Simulation summary

* alpha-GdB3O6: r2SCAN meta-GGA (remark: without LO-TO splitting) highest zone-center phonon 1440 cm-1
* mercury telluride (HgTe5) (P3_221): HSE06 hybrid DFT calculated band gap 1.29 eV
* copper magnesium aluminum telluride (CuMg2AlTe4) (I-42m): r2SCAN+rVV10 magnetic moment 0.00 μB/atom
* BiIrSe (P213): r2SCAN meta-GGA shear modulus 76 GPa, Young's modulus 191 GPa
* Li2Y2MgHfZr2N7 (R3m): r2SCAN meta-GGA calculated band gap 0.00 eV
* barium zirconium oxide (BaZrO3) (I4/mcm): HSE06 hybrid DFT volume 14.7 Å³/atom [experimental value: BaZrO3 (Pm-3m): volume 14.73 Å³/atom (diffraction)]
* titanium tungsten boride (TiW3B4) (Pmm2): r2SCAN meta-GGA magnetic moment 0.00 μB/atom
* HgInSbTe (P3m1): r2SCAN meta-GGA magnetic moment 0.00 μB/atom
* (10-10) Sc2Hf3Si3C surface (P6_3/mcm): r2SCAN meta-GGA work function 4.45 eV
* AgGa3Sb2Te2 (P-4m2), temperature: 900, bands: hse06, doping: 19: Boltzmann transport with scattering in proportion to the density of states (r2SCAN's bands fitted to HSE06's, with spin-orbit coupling) Seebeck coefficient with 10¹⁹ electrons per cm³ at 900 K, with scattering in proportion to the density of states -78 μV/K, Seebeck coefficient with 10¹⁹ holes per cm³ at 900 K, with scattering in proportion to the density of states -48 μV/K
* CdAl4P4S (R3m): r2SCAN meta-GGA formation energy -0.76 eV/atom
* Bi2ZrO4Cl2 (I4/mmm): r2SCAN meta-GGA density 7.19 g/cm³, energy above competing phases 57 meV/atom, cohesive energy 4.82 eV/atom